Q: What does hybrid DFT (HSE06) give for an orthorhombic Na3H2I(010) slab (Immm) (9.4 Å thick)?
A: The computed electronic band gap is 4.58 eV.

Task: estimate the HSEsol result for a monoclinic Sb5Se5S2(100) slab (C2/m) (19.7 Å thick).
Answer: computed electronic band gap 0.00 eV

Q: What does HSE06+D3 give for ScSb3Se4Te2 (Pm)?
A: The computed electronic band gap is 1.03 eV.

Task: estimate the hybrid DFT (HSE06) result for monoclinic BeRbI3 (C2/m).
Answer: computed electronic band gap 4.92 eV

Q: What does r²SCAN+rVV10 give for V6FeIr (Pm-3)?
A: The computed electronic band gap is 0.00 eV.

Task: estimate the mBEEF result for monoclinic TiZr2N2 (C2/m).
Answer: computed electronic band gap 0.00 eV

Task: estimate the HSEsol result for a tetragonal YMg4Ca5(110) slab (P4/mmm) (10.9 Å thick).
Answer: computed electronic band gap 0.00 eV

Q: What does DFT (r2SCAN) give for the (10-10) surface of CoAuCuSn3 (P-3m1) (7.0 Å film)?
A: The computed electronic band gap is 0.00 eV.

Task: estimate the hybrid DFT (HSE06) result for a (001) surface slab of Bi3In2Ca2 (approximately 10 Å in thickness, {0001}-oriented in the parent hexagonal frame, thallium in place of the outermost indium).
Answer: computed electronic band gap 0.00 eV

Task: estimate the hybrid DFT (HSE06) result for a monoclinic Cs2NH5(010) slab (Cm) (8.8 Å thick).
Answer: computed electronic band gap 3.23 eV

Task: estimate the DFT (PBEsol) result for Zn2Ga3AlIn2 (C2/m).
Answer: computed electronic band gap 0.00 eV

Q: What does DFT (PBEsol) give for the (001) surface of AuSn3Sb (P21/c) (11.9 Å film)?
A: The computed electronic band gap is 0.00 eV.

Task: estimate the PBE0-1/3 result for monoclinic ordered Cd0.4Hg0.6S0.4Te0.6 (Cm).
Answer: computed electronic band gap 0.54 eV

Q: What does hybrid DFT (HSE06) give for Ti3VO8 (Immm)?
A: The computed electronic band gap is 2.35 eV.

Q: What does hybrid DFT (HSE06) give for rhombohedral AlYCO (R-3m)?
A: The computed electronic band gap is 1.27 eV.

Q: What does r²SCAN+rVV10 give for tetragonal SFRO (I4/m) (remark: doubtful)?
A: The computed electronic band gap is 0.00 eV.

Q: What does hybrid DFT (HSE06) give for a cubic Cs2GeBr6(110) slab (Fm-3m) (15.1 Å thick)?
A: The computed electronic band gap is 2.23 eV.

Task: estimate the HLE16 result for an atomically thin sheet of triclinic MgGeF4 (P1) (2 monolayers).
Answer: computed electronic band gap 5.89 eV

Q: What does HISS give for a (100) surface slab of AgBaSb (film thickness ~7 Å, plane indexed on the ordered lattice)?
A: The computed electronic band gap is 0.00 eV.

Q: What does PBE0@PBE give for cubic Sr3NBi (Pm-3m)?
A: The computed electronic band gap is 1.74 eV.
Experimentally, Sr3NBi (Pm-3m) has an optical gap of 0.89 eV (at an unstated temperature, by diffuse reflectance, on a powder).

Q: What does HISS give for the (111) surface of PdIn2 (Fm-3m) (14.7 Å film)?
A: The computed electronic band gap is 0.00 eV.

Q: What does hybrid DFT (HSE06) give for a rhombohedral AlGa2Ni4Y(11-20) slab (R-3m) (10.0 Å thick)?
A: The computed electronic band gap is 0.00 eV.

Task: estimate the r²SCAN0 result for triclinic CdZnAs2O7 (P1).
Answer: computed electronic band gap 4.96 eV

Task: estimate the rVV10 result for an atomically thin sheet of rhombohedral ZrTl2Br6 (R-3) (3 monolayers).
Answer: computed electronic band gap 2.49 eV